Computed values

When the zinc-blende HfC (110) surface (slab thickness = 10.7 Å) is calculated with DFT-PBE, the electron affinity χ is 3.03 eV. When the GaBP2 (11-20) surface in #156 (slab thickness = 7.0 Å) is calculated with PBE+D3(BJ), the electron affinity χ is 4.27 eV. When a sheet of BiSbTe3 in R3m (1 layer) is calculated with r²SCAN+rVV10 (remark: doubtful), the electron affinity χ is 4.22 eV. We ran PBE0+D3(BJ)-ATM on the ScCdInO4 (11-20) surface in #160 (slab thickness = 3.4 Å) and found that its electron affinity χ is 3.04 eV. When the YSc4N5 (110) surface in #87 (slab thickness = 5.1 Å) is calculated with LAK, the electron affinity χ is 2.47 eV. When a film, in (11-20) orientation, of CaMg2Bi2 (thickness ≈ 10 Å) is calculated with revTPSS, the electron affinity χ is 3.36 eV. We ran DFT-PBEsol on the Ga3AsSb2 (11-20) surface in #156 (slab thickness = 8.6 Å) and found that its electron affinity χ is 3.87 eV. When the (010) surface of GeSiN2O in Cm (6.0 Å film) is calculated with DFT-PBEsol, the electron affinity χ is 4.70 eV. We ran vdW-DF on the Cd2SeTe (11-20) surface in #160 (slab thickness = 8.9 Å) and found that its electron affinity χ is 4.23 eV. When the (010) surface of SnGeO4 in P21/c (4.7 Å film) is calculated with DFT-PBE, the electron affinity χ is 6.22 eV. We ran PBE+D3(BJ) on a sheet of InGaSe2 in P63mc (1 layer) (remark: doubtful) and found that its electron affinity χ is 4.24 eV. When a 2D slab of MgZnBr4 in #12 (layer count 2) is calculated with HSE06@PBE, the electron affinity χ is 3.28 eV. When the In3AlGa2N6 (10-10) surface in #157 (slab thickness = 5.1 Å) is calculated with HSE06@PBE, the electron affinity χ is 4.48 eV. We ran DFT-r2SCAN on the CsSbF6 (11-20) surface in #148 (slab thickness = 11.3 Å) and found that its electron affinity χ is 3.76 eV. We ran DFT-r2SCAN on the InGaAl2P4 (010) surface in #8 (slab thickness = 7.9 Å) and found that its electron affinity χ is 4.15 eV. Experiment gives GeSe (Pnma) an electron affinity of 4.27 eV (ionisation energy less the band gap). When a 2D slab of α-GeSe in #62 (layer count 3) is calculated with r²SCAN+rVV10, the electron affinity χ is 3.62 eV. We ran DFT-HSE06 on the (110) surface of diamond cubic Si in Fd-3m (17.4 Å film, hydrogen-capped) and found that its electron affinity χ is 3.53 eV. Experimentally, Si3N4 (amorphous) has an electron affinity of 2.1 eV. We ran PBE0@PBE on the β-Si3N4 (0001) surface (slab thickness = 4.4 Å) and found that its electron affinity χ is 3.86 eV. When a sheet of HfTiS4 in P2/m (2 layers) is calculated with DFT (LDA), the electron affinity χ is 6.03 eV. When the CdHgTe2 (11-20) surface in #156 (slab thickness = 4.6 Å) is calculated with AM05, the electron affinity χ is 3.05 eV. Experiment gives AgCl (Fm-3m) an electron affinity of 3 eV. When the rock-salt AgCl (001) surface in #225 (slab thickness = 14.0 Å) is calculated with DFT-PBE, the electron affinity χ is 4.50 eV. When the (110) surface of zinc-blende HgSe in F-43m (4.4 Å film) is calculated with PBE+D3(BJ), the electron affinity χ is 4.28 eV. We ran DFT-r2SCAN on the HgZnTe2 (11-20) surface in #160 (slab thickness = 11.1 Å) and found that its electron affinity χ is 4.04 eV. In the lab, CuSbS2 (Pnma) shows an electron affinity of 3.43 eV (XPS). When the CuSbS2 (100) surface in #62 (slab thickness = 6.0 Å) is calculated with PBE+D3(BJ), the electron affinity χ is 4.65 eV.